Calculated properties

TiTa2C2 [Immm] by rMS-RPBEl => V/N 13 A^3/atom
trigonal WPt₃S₈ [P3̄m1, no. 164] by DFT-LDA (remark: doubtful: it relaxed to a cell whose proportions differ from the given one's by over 8%) => V/N 17 A^3/atom
Pd3HfSe5 [R3] by MACE-MPA-0 (machine-learned potential) => V/N 20 A^3/atom
LaSc3N4 [P-43m] by r2SCAN meta-GGA => V/N 16 A^3/atom
trigonal BaInSnH [P3m1, no. 156] by DFT (PBEsol) => V/N 25 A^3/atom
Ta2MoZn [P4/mmm] by DFT (PBEsol) => V/N 16 A^3/atom
trigonal SnSi₃ [P3m1, no. 156] by PET-MAD-S 1.6 (machine-learned potential) => V/N 24 A^3/atom
Li2ZrF6 [P-31m] by DFT (PBEsol) => V/N 11 A^3/atom; vs experimental value: volume 11.09 Å³/atom (diffraction)
rhombohedral La₆IrO₁₂ [R3̄, no. 148] by DFT (PBEsol) => V/N 16 A^3/atom
In4AsPBi2 [I-4] by PET-MAD-S 1.6+D3(BJ) (machine-learned potential) => V/N 32 A^3/atom
SnGe2SiS8 [P-4] by HISS => V/N 25 A^3/atom
3R-NbS2 [R3m] by DFT-LDA => V/N 18 A^3/atom